Relaxed structures from a DFT study of Ag on Y's site in YOF (R-3m)

They can include metastable forms and reference structures, such as a clean host or a free molecule. Learned potentials proposed many of the starting structures, and made any amorphous part.

A periodic cell (AgF22O22Y21, charge -3, net moment 1 μB), relaxed in HSE06 with forces of up to 0.11 eV/Å left:
66
Lattice="7.5924 -6.5752 0 -7.5924 -2.1917 6.2998 -1.8981 -7.6711 -6.2998" pbc="T T T"
F 0.08 -8.826 -5.65
Y -1.897 -9.871 -4.555
Y 1.932 -9.865 -4.565
Y 3.82 -13.173 -4.512
O -1.888 -7.687 -4.312
O 0.049 -10.956 -4.015
O 3.824 -10.968 -4.003
O 1.918 -7.691 -4.034
O -1.89 -10.02 -2.355
O 0.008 -13.154 -2.285
O -5.717 -9.873 -2.324
O 1.919 -9.882 -2.327
O 5.692 -9.832 -2.305
O 3.726 -6.612 -2.259
O -3.943 -6.498 -2.306
O 0.142 -6.492 -2.324
Ag -1.898 -7.669 -1.862
Y -3.779 -10.914 -1.755
Y 5.686 -7.608 -1.776
Y 3.818 -10.972 -1.73
Y -0.008 -10.944 -1.744
Y -5.682 -7.673 -1.726
Y 1.856 -7.693 -1.742
Y -0.019 -4.397 -1.722
F -5.671 -12.079 -0.707
F -1.886 -12.06 -0.685
F -7.586 -8.784 -0.678
F 3.761 -8.798 -0.692
F -0.012 -2.18 -0.677
F 1.856 -12.024 -0.648
F -3.983 -8.858 -0.577
F 0.162 -8.878 -0.585
F 1.941 -5.437 -0.643
F -1.896 -5.27 -0.575
F 5.607 -7.703 0.643
F -1.886 -14.19 0.651
F -3.778 -11.022 0.692
F -0.039 -11 0.721
F -1.908 -7.657 0.74
F -5.758 -7.623 0.718
F 1.932 -7.63 0.702
F -3.872 -4.376 0.715
F 0.062 -4.357 0.718
F 3.844 -4.383 0.7
Y -1.901 -12.074 1.739
Y 3.774 -8.782 1.726
Y -7.589 -8.776 1.764
Y -3.747 -8.725 1.759
Y -0.079 -8.716 1.757
Y -5.747 -5.455 1.758
Y -1.905 -5.542 1.759
Y 1.939 -5.463 1.751
O -1.914 -9.919 2.27
O 1.858 -9.848 2.292
O -7.622 -6.568 2.313
O 3.802 -6.597 2.298
O -3.878 -6.531 2.28
O 0.07 -6.525 2.273
O -1.929 -3.288 2.26
O 0.053 -8.796 4.035
O -5.706 -5.476 4.016
O -1.89 -5.403 4.026
Y -3.743 -6.605 4.517
Y -0.048 -6.593 4.526
Y -5.685 -3.301 4.561
F -1.895 -7.665 5.663

A periodic cell (AgF22O22Y21, charge -4), relaxed in HSE06:
66
Lattice="7.5924 -6.5752 0 -7.5924 -2.1917 6.2998 -1.8981 -7.6711 -6.2998" pbc="T T T"
F 0.079 -8.951 -5.692
Y 1.933 -9.962 -4.589
Y 3.871 -13.205 -4.521
Y -1.861 -9.875 -4.521
O -1.855 -7.71 -4.439
O 1.929 -7.849 -4.129
O 0.071 -11.017 -3.98
O 3.825 -11.007 -4.016
O -1.875 -10.032 -2.35
O -5.71 -9.892 -2.303
O 1.95 -9.887 -2.348
O 5.681 -9.846 -2.336
O -3.881 -6.532 -2.317
O 0.028 -13.193 -2.239
Ag -1.204 -7.286 -1.989
Y 1.894 -7.618 -1.83
Y 0.059 -4.481 -1.797
Y -3.757 -10.952 -1.748
Y 3.822 -11.002 -1.745
Y 0.027 -10.929 -1.734
Y -5.604 -7.681 -1.734
Y 5.73 -7.731 -1.714
F -5.635 -12.132 -0.726
F -1.875 -12.061 -0.708
F 1.885 -12.027 -0.657
F 3.756 -8.846 -0.669
F -0.041 -2.259 -0.666
F -3.958 -8.895 -0.571
F -7.574 -8.809 -0.628
F 0.289 -8.984 -0.514
F 1.887 -5.472 -0.502
F -1.92 -5.081 -0.486
F -1.91 -14.168 0.626
F -5.711 -7.604 0.645
F -3.762 -11.06 0.661
F 5.589 -7.747 0.658
F 1.955 -7.644 0.742
F 3.833 -4.454 0.686
F -0.033 -11.039 0.75
F -1.907 -7.653 0.847
F -3.921 -4.411 0.795
F 0.072 -4.393 0.829
Y -1.944 -12.04 1.733
Y -0.039 -8.776 1.729
Y 3.759 -8.815 1.74
Y -7.487 -8.73 1.783
Y -3.867 -8.729 1.793
Y -5.747 -5.567 1.841
Y -1.875 -5.498 1.752
Y 1.93 -5.519 1.813
O -1.918 -9.854 2.292
O 1.841 -9.867 2.319
O 0.037 -6.603 2.343
O 3.823 -6.626 2.318
O -7.739 -6.533 2.262
O -3.765 -6.546 2.318
O -1.935 -3.297 2.291
O -5.95 -7.859 3.342
O -0.003 -8.779 4.041
O -1.883 -5.514 4.014
O -3.683 -8.862 4.069
O -5.711 -5.367 4.064
Y -3.929 -6.673 4.516
Y -0.016 -6.582 4.596
Y -5.694 -3.261 4.589
F -1.882 -7.693 5.625

A periodic cell (AgF22O22Y21, charge +3, net moment 1 μB), relaxed in DD-RSH-CAM with forces of up to 0.12 eV/Å left:
66
Lattice="7.5924 -6.5752 0 -7.5924 -2.1917 6.2998 -1.8981 -7.6711 -6.2998" pbc="T T T"
F -0.024 -8.766 -5.528
Y 3.968 -12.976 -4.888
Y -1.945 -9.89 -4.601
Y 1.89 -9.827 -4.531
O -0.025 -10.947 -3.985
O 1.928 -7.635 -3.979
O 3.836 -11.073 -3.883
O -1.827 -7.631 -3.902
O 2.241 -14.11 -3.75
O -4.34 -7.348 -2.97
O 0.042 -13.23 -2.355
O -1.901 -9.851 -2.294
O 1.894 -9.807 -2.271
O 5.678 -9.756 -2.311
O 0.036 -6.542 -2.266
Ag -1.159 -8.063 -2.14
Y 0.076 -11.065 -1.751
Y 5.727 -7.606 -1.772
Y -3.853 -10.947 -1.712
Y 3.831 -10.766 -1.668
Y 2.019 -7.613 -1.735
Y -0.098 -4.34 -1.708
Y -5.906 -7.87 -1.413
F 2.176 -12.241 -1.008
F -1.885 -12.03 -0.796
F 1.865 -5.476 -0.684
F -2.032 -5.311 -0.709
F -0.053 -2.136 -0.653
F -5.729 -12.054 -0.649
F -7.669 -8.836 -0.587
F 0.059 -8.696 -0.621
F 3.807 -8.736 -0.648
F -4.067 -8.886 -0.549
F -1.844 -14.192 0.634
F 0.096 -11.078 0.569
F 3.824 -4.473 0.75
F -3.914 -4.353 0.717
F -0.02 -4.329 0.68
F -3.78 -11.087 0.757
F -5.814 -7.579 0.762
F -1.927 -7.646 0.848
F 5.7 -7.531 0.751
F 2.167 -7.501 0.923
Y -1.876 -12.014 1.747
Y -3.726 -8.735 1.727
Y -1.982 -5.511 1.692
Y 1.742 -5.367 1.662
Y 3.745 -8.938 1.756
Y -7.51 -8.72 1.761
Y -0.037 -8.704 1.751
Y -5.756 -5.469 1.829
O -1.848 -9.862 2.27
O 1.828 -9.872 2.305
O -3.873 -6.551 2.313
O -0.03 -6.495 2.251
O -1.918 -3.271 2.297
O -7.645 -6.574 2.362
O -3.752 -8.739 4.012
O -0.009 -8.699 3.987
O -5.765 -5.463 4.045
O -1.958 -5.442 3.972
O -3.894 -2.206 3.971
Y -3.842 -6.531 4.531
Y -0.054 -6.503 4.464
Y -5.773 -3.306 4.574
F -1.872 -7.583 5.531

A periodic cell (AgF22O22Y21, charge +2), relaxed in DD-RSH-CAM with forces of up to 0.27 eV/Å left:
66
Lattice="7.5924 -6.5752 0 -7.5924 -2.1917 6.2998 -1.8981 -7.6711 -6.2998" pbc="T T T"
F -0.023 -8.763 -5.532
Y 3.865 -13.037 -4.804
Y -1.939 -9.894 -4.601
Y 1.897 -9.826 -4.52
O 1.976 -14.245 -3.98
O -0.007 -10.954 -3.969
O 1.922 -7.615 -3.984
O 3.821 -11.072 -3.853
O -1.805 -7.623 -3.907
O -4.438 -7.606 -3.137
O 0.004 -13.183 -2.286
O -1.897 -9.855 -2.303
O 1.896 -9.78 -2.253
O 5.693 -9.758 -2.301
O 0.036 -6.536 -2.266
Ag -1.157 -8.065 -2.161
Y 5.731 -7.606 -1.766
Y 0.07 -11.039 -1.728
Y -3.86 -10.92 -1.708
Y 2.016 -7.597 -1.719
Y -0.076 -4.337 -1.696
Y 3.836 -10.753 -1.648
Y -5.858 -7.826 -1.517
F 2.19 -12.206 -1.004
F -1.9 -12.012 -0.731
F 3.829 -8.71 -0.653
F 1.896 -5.46 -0.677
F -2.021 -5.306 -0.695
F -0.014 -2.172 -0.669
F -5.724 -12.041 -0.644
F -4.035 -8.864 -0.555
F -7.646 -8.808 -0.608
F 0.008 -8.735 -0.629
F 0.116 -11.072 0.584
F -1.891 -14.23 0.678
F -5.797 -7.56 0.725
F 5.786 -7.569 0.678
F 3.822 -4.381 0.725
F -3.901 -4.324 0.727
F 0.007 -4.346 0.703
F -3.79 -11.074 0.777
F 2 -7.587 0.783
F -1.906 -7.627 0.865
Y -7.509 -8.702 1.734
Y -3.726 -8.732 1.723
Y -1.947 -5.49 1.713
Y 1.834 -5.412 1.737
Y -1.89 -12.031 1.759
Y 3.771 -8.84 1.788
Y -0.015 -8.694 1.756
Y -5.731 -5.448 1.823
O -1.845 -9.864 2.267
O 1.84 -9.85 2.319
O -3.848 -6.541 2.313
O 0 -6.497 2.295
O -1.91 -3.265 2.302
O -7.632 -6.567 2.359
O -3.748 -8.728 4.006
O -0.013 -8.694 4.008
O -5.746 -5.465 4.033
O -1.943 -5.432 3.992
O -3.899 -2.244 4.008
Y -3.828 -6.517 4.545
Y -0.05 -6.5 4.517
Y -5.759 -3.303 4.582
F -1.9 -7.594 5.562

A periodic cell (AgF22O22Y21, charge +1, net moment 1 μB), relaxed in DD-RSH-CAM:
66
Lattice="7.5924 -6.5752 0 -7.5924 -2.1917 6.2998 -1.8981 -7.6711 -6.2998" pbc="T T T"
F -0.033 -8.775 -5.589
Y 3.776 -13.145 -4.653
Y -1.899 -9.973 -4.634
Y 1.909 -9.86 -4.542
O 0.027 -10.982 -3.973
O 3.778 -11.016 -3.96
O 1.915 -7.652 -4.016
O -1.843 -7.712 -3.939
O 0.023 -13.197 -2.287
O -1.891 -9.903 -2.323
O 1.917 -9.824 -2.268
O 5.693 -9.821 -2.333
O 0.017 -6.568 -2.332
O -3.863 -6.529 -2.314
Ag -1.168 -8.104 -2.198
Y 2.016 -7.639 -1.753
Y 5.713 -7.643 -1.776
Y 0.08 -11.063 -1.722
Y -3.84 -10.964 -1.727
Y 3.853 -10.866 -1.678
Y -5.728 -7.775 -1.7
Y -0.047 -4.367 -1.735
F -1.879 -12.071 -0.72
F 1.929 -12.071 -0.737
F -5.714 -12.047 -0.682
F -3.958 -8.858 -0.651
F -7.576 -8.791 -0.684
F -0.011 -8.76 -0.674
F 3.852 -8.721 -0.687
F 1.898 -5.5 -0.735
F -0.017 -2.21 -0.699
F -1.917 -5.276 -0.635
F -1.9 -14.317 0.706
F -3.78 -11.037 0.708
F 0.012 -10.976 0.658
F 1.927 -7.665 0.678
F -5.736 -7.635 0.69
F 5.781 -7.631 0.713
F 0.069 -4.378 0.692
F 3.804 -4.399 0.685
F -3.857 -4.329 0.703
F -1.894 -7.655 0.852
Y -1.903 -12.054 1.732
Y 3.789 -8.78 1.748
Y -7.511 -8.717 1.663
Y -3.745 -8.74 1.68
Y -0.022 -8.737 1.741
Y -5.71 -5.453 1.746
Y -1.912 -5.511 1.707
Y 1.921 -5.5 1.745
O -1.881 -9.882 2.278
O 1.871 -9.848 2.298
O -7.606 -6.584 2.3
O 3.844 -6.565 2.323
O -3.833 -6.548 2.286
O 0.026 -6.547 2.305
O -1.888 -3.291 2.288
O -3.757 -8.745 3.972
O -0.01 -8.747 4.003
O -5.727 -5.472 4
O -1.918 -5.479 3.995
O -3.83 -2.233 3.974
Y -3.816 -6.552 4.53
Y -0.021 -6.558 4.534
Y -5.721 -3.306 4.542
F -1.906 -7.659 5.615

A periodic cell (AgF22O22Y21), relaxed in DD-RSH-CAM with forces of up to 0.21 eV/Å left:
66
Lattice="7.5924 -6.5752 0 -7.5924 -2.1917 6.2998 -1.8981 -7.6711 -6.2998" pbc="T T T"
F -0.02 -8.774 -5.608
Y -1.897 -9.966 -4.635
Y 3.742 -13.122 -4.516
Y 1.907 -9.852 -4.546
O 0.012 -10.973 -3.974
O 3.8 -10.927 -4.021
O -1.814 -7.717 -3.962
O 1.914 -7.653 -4.012
O -3.977 -6.475 -2.381
O 0.027 -13.173 -2.293
O -1.909 -9.885 -2.332
O 1.907 -9.847 -2.275
O 5.7 -9.839 -2.324
O 0.009 -6.566 -2.339
Ag -1.204 -8.078 -2.202
Y -5.631 -7.691 -1.752
Y 0.069 -11.045 -1.723
Y 3.83 -11.01 -1.733
Y -3.843 -10.947 -1.725
Y 2.004 -7.667 -1.745
Y 5.701 -7.655 -1.748
Y -0.049 -4.365 -1.732
F -1.875 -12.067 -0.718
F -5.701 -12.044 -0.678
F 1.868 -12.038 -0.65
F -7.578 -8.783 -0.683
F -0.038 -8.759 -0.675
F 3.839 -8.719 -0.676
F 1.899 -5.508 -0.731
F -0.018 -2.211 -0.69
F -3.957 -8.873 -0.628
F -1.883 -5.277 -0.609
F -1.888 -14.315 0.718
F -3.774 -10.999 0.696
F -0.018 -10.946 0.685
F 1.873 -7.69 0.656
F -5.717 -7.634 0.702
F 5.784 -7.636 0.731
F -3.849 -4.361 0.713
F 0.078 -4.379 0.698
F 3.783 -4.383 0.711
F -1.898 -7.659 0.86
Y -7.507 -8.712 1.649
Y -1.907 -12.043 1.739
Y 3.788 -8.789 1.73
Y -3.751 -8.741 1.685
Y -1.915 -5.515 1.715
Y 1.909 -5.506 1.747
Y -0.033 -8.742 1.751
Y -5.706 -5.453 1.758
O -1.896 -9.874 2.305
O 1.87 -9.848 2.303
O -7.592 -6.582 2.298
O -3.831 -6.555 2.309
O 0.019 -6.554 2.32
O 3.776 -6.622 2.256
O -1.879 -3.302 2.279
O -3.774 -8.759 3.985
O -0.007 -8.755 4.013
O -5.717 -5.466 4.017
O -1.913 -5.474 4.005
O -3.81 -2.23 3.964
Y -5.702 -3.284 4.548
Y -3.803 -6.564 4.552
Y -0.015 -6.567 4.558
F -1.917 -7.657 5.602

A periodic cell (AgF22O22Y21, charge -1, net moment 1 μB), relaxed in DD-RSH-CAM with forces of up to 0.13 eV/Å left:
66
Lattice="7.5924 -6.5752 0 -7.5924 -2.1917 6.2998 -1.8981 -7.6711 -6.2998" pbc="T T T"
F -0.013 -8.769 -5.597
Y 1.916 -9.859 -4.558
Y 3.749 -13.126 -4.537
Y -1.893 -9.936 -4.54
O -1.893 -7.68 -4.055
O 0.036 -10.964 -4.002
O 3.811 -10.959 -4.011
O 1.924 -7.676 -4.029
O 0.003 -13.157 -2.291
O -1.899 -9.975 -2.337
O -5.718 -9.88 -2.329
O 1.925 -9.862 -2.323
O 5.691 -9.836 -2.319
O -3.875 -6.531 -2.327
O 0.097 -6.528 -2.334
Ag -1.9 -7.685 -1.965
Y 3.813 -10.976 -1.739
Y -3.794 -10.949 -1.748
Y 0.007 -10.939 -1.735
Y -5.67 -7.677 -1.737
Y 1.887 -7.675 -1.744
Y 5.688 -7.663 -1.749
Y -0.021 -4.403 -1.736
F -5.704 -12.051 -0.691
F -1.901 -12.089 -0.68
F 1.879 -12.034 -0.673
F -7.584 -8.779 -0.686
F 3.803 -8.766 -0.683
F 1.922 -5.456 -0.67
F -0.011 -2.19 -0.682
F -3.972 -8.867 -0.614
F 0.164 -8.86 -0.616
F -1.895 -5.279 -0.608
F -1.888 -14.276 0.702
F -3.777 -11.01 0.701
F -0.029 -10.998 0.713
F -1.905 -7.66 0.728
F 5.702 -7.661 0.703
F -5.734 -7.627 0.716
F 1.929 -7.635 0.708
F -3.856 -4.371 0.717
F 0.052 -4.373 0.724
F 3.811 -4.38 0.698
Y -1.9 -12.051 1.739
Y -3.777 -8.755 1.709
Y 3.78 -8.773 1.736
Y -0.025 -8.748 1.706
Y -5.716 -5.463 1.748
Y -1.913 -5.5 1.715
Y -7.533 -8.734 1.761
Y 1.906 -5.483 1.758
O -1.903 -9.853 2.292
O 1.863 -9.851 2.294
O -7.608 -6.562 2.306
O -3.816 -6.568 2.3
O 0.003 -6.566 2.301
O 3.792 -6.585 2.297
O -1.92 -3.302 2.273
O -3.792 -8.76 4.002
O -0.014 -8.757 4.008
O -5.705 -5.467 4.004
O -1.907 -5.487 4
Y -3.807 -6.573 4.548
Y -5.713 -3.278 4.549
Y -0.004 -6.566 4.557
F -1.904 -7.665 5.618

A periodic cell (AgF22O22Y21, charge -2), relaxed in DD-RSH-CAM:
66
Lattice="7.5924 -6.5752 0 -7.5924 -2.1917 6.2998 -1.8981 -7.6711 -6.2998" pbc="T T T"
F 0.085 -8.824 -5.658
Y 1.931 -9.874 -4.567
Y 3.813 -13.164 -4.533
Y -1.888 -9.867 -4.548
O -1.888 -7.683 -4.29
O 0.051 -10.96 -4.017
O 3.83 -10.96 -4.012
O 1.922 -7.695 -4.031
O -1.897 -10.047 -2.36
O 0.008 -13.152 -2.287
O -5.721 -9.882 -2.328
O 1.918 -9.871 -2.333
O 5.689 -9.838 -2.307
O -3.953 -6.492 -2.33
O 0.17 -6.485 -2.336
Y -3.784 -10.947 -1.763
Y 0 -10.939 -1.75
Ag -1.896 -7.675 -1.825
Y 1.886 -7.68 -1.754
Y 3.8 -10.977 -1.747
Y -5.674 -7.674 -1.742
Y 5.683 -7.67 -1.741
Y -0.019 -4.401 -1.735
F -5.664 -12.082 -0.721
F -1.898 -12.069 -0.687
F -7.596 -8.783 -0.693
F 3.765 -8.783 -0.701
F -0.013 -2.172 -0.687
F 1.856 -12.026 -0.64
F -3.993 -8.876 -0.591
F 0.182 -8.873 -0.596
F 1.947 -5.444 -0.643
F -1.899 -5.261 -0.582
F -1.883 -14.183 0.658
F -3.771 -11.011 0.698
F -0.044 -10.987 0.729
F 5.608 -7.706 0.65
F -5.743 -7.629 0.726
F 1.922 -7.634 0.713
F -3.869 -4.377 0.723
F 0.057 -4.366 0.722
F 3.837 -4.385 0.697
F -1.908 -7.656 0.876
Y -1.901 -12.053 1.742
Y -3.794 -8.756 1.728
Y 3.773 -8.775 1.732
Y -0.029 -8.748 1.726
Y -1.905 -5.487 1.729
Y -7.595 -8.769 1.765
Y -5.732 -5.471 1.755
Y 1.921 -5.473 1.758
O -1.913 -9.862 2.305
O 1.856 -9.857 2.298
O -7.62 -6.556 2.308
O -3.832 -6.557 2.313
O 0.024 -6.555 2.305
O 3.793 -6.599 2.292
O -1.933 -3.292 2.265
O -3.796 -8.757 4.01
O -0.015 -8.756 4.007
O -5.708 -5.467 4.018
O -1.892 -5.492 3.994
Y -3.803 -6.569 4.554
Y 0.006 -6.561 4.562
Y -5.708 -3.279 4.556
F -1.894 -7.666 5.604

A periodic cell (AgF22O22Y21, charge -3, net moment 1 μB), relaxed in DD-RSH-CAM with forces of up to 0.16 eV/Å left:
66
Lattice="7.5924 -6.5752 0 -7.5924 -2.1917 6.2998 -1.8981 -7.6711 -6.2998" pbc="T T T"
F 0.081 -8.826 -5.651
Y -1.896 -9.87 -4.556
Y 1.931 -9.864 -4.566
Y 3.819 -13.173 -4.515
O -1.889 -7.686 -4.304
O 0.051 -10.958 -4.015
O 3.825 -10.966 -4.005
O 1.917 -7.693 -4.034
O -1.891 -10.033 -2.363
O 0.008 -13.154 -2.289
O -5.716 -9.874 -2.327
O 1.918 -9.881 -2.329
O 5.692 -9.833 -2.308
O 3.724 -6.615 -2.26
O -3.953 -6.491 -2.316
O 0.153 -6.486 -2.333
Y -3.778 -10.917 -1.755
Ag -1.898 -7.67 -1.842
Y 5.687 -7.604 -1.778
Y 3.816 -10.971 -1.731
Y -0.01 -10.945 -1.745
Y -5.681 -7.672 -1.728
Y 1.857 -7.691 -1.742
Y -0.017 -4.398 -1.723
F -5.673 -12.079 -0.708
F -1.885 -12.062 -0.684
F -7.584 -8.783 -0.681
F 3.76 -8.799 -0.693
F -0.011 -2.181 -0.679
F 1.854 -12.023 -0.649
F -3.994 -8.865 -0.574
F 0.173 -8.884 -0.581
F 1.943 -5.434 -0.641
F -1.896 -5.257 -0.572
F 5.606 -7.703 0.642
F -1.886 -14.188 0.651
F -3.78 -11.026 0.694
F -0.037 -11.004 0.723
F -5.76 -7.622 0.718
F 1.935 -7.63 0.703
F -3.875 -4.373 0.716
F 0.064 -4.354 0.719
F 3.843 -4.382 0.702
F -1.907 -7.657 0.76
Y -1.901 -12.073 1.737
Y 3.775 -8.781 1.724
Y 1.937 -5.464 1.749
Y -7.59 -8.775 1.762
Y -3.746 -8.725 1.762
Y -0.08 -8.717 1.759
Y -5.746 -5.456 1.755
Y -1.905 -5.543 1.761
O -1.914 -9.924 2.271
O 1.861 -9.85 2.294
O -7.622 -6.565 2.312
O 3.8 -6.597 2.296
O -3.882 -6.529 2.281
O 0.073 -6.524 2.275
O -1.931 -3.286 2.261
O 0.058 -8.798 4.035
O -5.707 -5.473 4.012
O -1.89 -5.399 4.025
Y -3.741 -6.607 4.514
Y -0.053 -6.595 4.524
Y -5.685 -3.3 4.562
F -1.896 -7.664 5.665

A periodic cell (AgF22O22Y21, charge -4), relaxed in DD-RSH-CAM:
66
Lattice="7.5924 -6.5752 0 -7.5924 -2.1917 6.2998 -1.8981 -7.6711 -6.2998" pbc="T T T"
F 0.083 -8.96 -5.697
Y 1.938 -9.961 -4.596
Y 3.865 -13.205 -4.53
Y -1.859 -9.881 -4.528
O -1.856 -7.711 -4.442
O 1.932 -7.848 -4.126
O 0.08 -11.016 -3.98
O 3.831 -11.006 -4.019
O -1.874 -10.052 -2.359
O 1.953 -9.887 -2.355
O -5.712 -9.892 -2.309
O 5.683 -9.846 -2.34
O -3.9 -6.523 -2.327
O 0.03 -13.194 -2.243
Ag -1.228 -7.302 -1.975
Y 1.911 -7.62 -1.833
Y 0.067 -4.466 -1.8
Y -3.761 -10.957 -1.749
Y 3.823 -10.997 -1.747
Y 0.031 -10.934 -1.733
Y -5.612 -7.683 -1.734
Y 5.735 -7.734 -1.713
F -5.635 -12.133 -0.731
F -1.875 -12.066 -0.707
F 1.882 -12.027 -0.655
F 3.758 -8.845 -0.673
F -0.039 -2.256 -0.67
F -3.975 -8.901 -0.563
F -7.572 -8.81 -0.625
F 0.304 -8.999 -0.506
F 1.893 -5.465 -0.5
F -1.926 -5.071 -0.478
F -1.911 -14.166 0.624
F -3.757 -11.065 0.658
F 5.587 -7.748 0.653
F -5.714 -7.601 0.654
F 1.956 -7.642 0.746
F 3.837 -4.45 0.686
F -0.036 -11.041 0.755
F -3.926 -4.406 0.799
F 0.074 -4.392 0.834
F -1.909 -7.653 0.883
Y -1.941 -12.038 1.729
Y -0.035 -8.774 1.731
Y 3.759 -8.813 1.735
Y -7.482 -8.727 1.781
Y -3.865 -8.727 1.795
Y -5.748 -5.561 1.836
Y -1.876 -5.494 1.752
Y 1.929 -5.52 1.808
O -1.916 -9.857 2.295
O 1.84 -9.864 2.323
O 0.039 -6.598 2.345
O 3.82 -6.628 2.318
O -7.738 -6.536 2.266
O -3.773 -6.543 2.32
O -1.939 -3.298 2.291
O -5.96 -7.866 3.353
O -0.004 -8.777 4.039
O -1.883 -5.515 4.011
O -3.679 -8.858 4.064
O -5.711 -5.365 4.059
Y -3.935 -6.672 4.515
Y -0.015 -6.581 4.597
Y -5.694 -3.256 4.59
F -1.879 -7.693 5.622

A periodic cell (AgF22O22Y21, net moment 2 μB), relaxed in DD-RSH-CAM:
66
Lattice="7.5924 -6.5752 0 -7.5924 -2.1917 6.2998 -1.8981 -7.6711 -6.2998" pbc="T T T"
F -0.013 -8.782 -5.595
Y 3.798 -13.154 -4.658
Y -1.89 -9.935 -4.57
Y 1.915 -9.859 -4.554
O -1.893 -7.687 -4.055
O 0.039 -10.97 -3.987
O 3.798 -11.021 -3.968
O 1.919 -7.653 -4.026
O 1.953 -14.211 -3.945
O -0.002 -13.176 -2.28
O -1.907 -9.974 -2.318
O 1.935 -9.83 -2.313
O 5.691 -9.815 -2.325
O -3.819 -6.556 -2.316
O 0.069 -6.527 -2.311
Ag -1.494 -7.923 -2.014
Y 5.706 -7.649 -1.772
Y -3.817 -10.965 -1.742
Y 0.043 -10.983 -1.731
Y 3.84 -10.867 -1.695
Y -5.741 -7.755 -1.688
Y 1.934 -7.651 -1.749
Y -0.033 -4.381 -1.73
F 1.958 -12.076 -0.811
F -5.711 -12.057 -0.694
F -1.918 -12.088 -0.689
F -7.576 -8.794 -0.686
F 3.819 -8.752 -0.692
F 1.919 -5.462 -0.694
F -0.013 -2.194 -0.694
F -3.97 -8.852 -0.633
F 0.177 -8.856 -0.592
F -1.92 -5.282 -0.627
F -1.888 -14.279 0.679
F 0.021 -11.066 0.662
F -3.787 -11.028 0.715
F 5.701 -7.657 0.685
F -5.759 -7.606 0.698
F 1.981 -7.616 0.725
F 0.056 -4.368 0.716
F 3.821 -4.395 0.678
F -3.883 -4.346 0.706
F -1.888 -7.663 0.768
Y -1.897 -12.063 1.73
Y -3.756 -8.751 1.695
Y -7.544 -8.741 1.737
Y -0.015 -8.737 1.721
Y -1.905 -5.508 1.706
Y 3.786 -8.768 1.753
Y -5.717 -5.468 1.757
Y 1.924 -5.482 1.755
O -1.878 -9.872 2.269
O 1.861 -9.852 2.298
O -7.618 -6.581 2.32
O -3.82 -6.565 2.284
O 0.019 -6.557 2.293
O -1.912 -3.296 2.275
O -3.773 -8.758 3.984
O -0.012 -8.747 4.007
O -5.713 -5.474 3.992
O -1.915 -5.486 3.987
O -3.834 -2.226 3.972
Y -3.813 -6.567 4.534
Y -0.019 -6.556 4.539
Y -5.723 -3.297 4.551
F -1.9 -7.661 5.61

A periodic cell (AgF22O22Y21, net moment 2 μB), relaxed in HSE06:
66
Lattice="7.5924 -6.5752 0 -7.5924 -2.1917 6.2998 -1.8981 -7.6711 -6.2998" pbc="T T T"
F -0.006 -8.778 -5.601
Y 3.788 -13.15 -4.614
Y -1.898 -9.937 -4.571
Y 1.908 -9.864 -4.546
O -1.87 -7.691 -4.076
O 1.943 -14.224 -3.966
O 0.017 -10.961 -3.976
O 3.797 -11.02 -3.968
O 1.911 -7.66 -4.011
O 0.02 -13.165 -2.281
O -1.932 -9.91 -2.317
O 1.936 -9.856 -2.302
O 5.694 -9.83 -2.332
O -3.664 -6.659 -2.307
O 0.02 -6.526 -2.322
Ag -1.76 -7.758 -1.938
Y 5.702 -7.656 -1.767
Y -3.822 -10.97 -1.742
Y 0.031 -10.955 -1.732
Y 3.86 -10.937 -1.714
Y -5.678 -7.738 -1.715
Y 1.908 -7.672 -1.743
Y -0.021 -4.372 -1.735
F 1.984 -12.094 -0.781
F -5.705 -12.055 -0.692
F -1.896 -12.061 -0.702
F -7.566 -8.781 -0.691
F 0.095 -8.806 -0.672
F 3.819 -8.772 -0.696
F 1.906 -5.48 -0.706
F -0.011 -2.191 -0.691
F -3.966 -8.887 -0.612
F -1.893 -5.279 -0.613
F -1.886 -14.27 0.686
F -3.788 -11.042 0.728
F 0.027 -11.007 0.657
F -1.899 -7.661 0.725
F 5.708 -7.667 0.694
F -5.729 -7.624 0.706
F 1.95 -7.64 0.704
F -3.857 -4.363 0.712
F 0.067 -4.374 0.715
F 3.799 -4.386 0.692
Y -1.893 -12.061 1.73
Y -3.763 -8.756 1.705
Y 3.792 -8.779 1.737
Y -7.533 -8.73 1.728
Y -0.016 -8.747 1.707
Y -1.907 -5.509 1.713
Y -5.7 -5.462 1.75
Y 1.921 -5.48 1.763
O -1.883 -9.869 2.269
O 1.87 -9.848 2.288
O -7.598 -6.563 2.301
O -3.811 -6.573 2.293
O 0.019 -6.564 2.292
O -1.907 -3.308 2.28
O -3.782 -8.769 3.991
O -0.009 -8.75 3.998
O -5.703 -5.471 3.998
O -1.902 -5.494 3.998
O -3.823 -2.218 3.967
Y -3.805 -6.574 4.54
Y 0.002 -6.563 4.544
Y -5.716 -3.29 4.545
F -1.901 -7.669 5.618
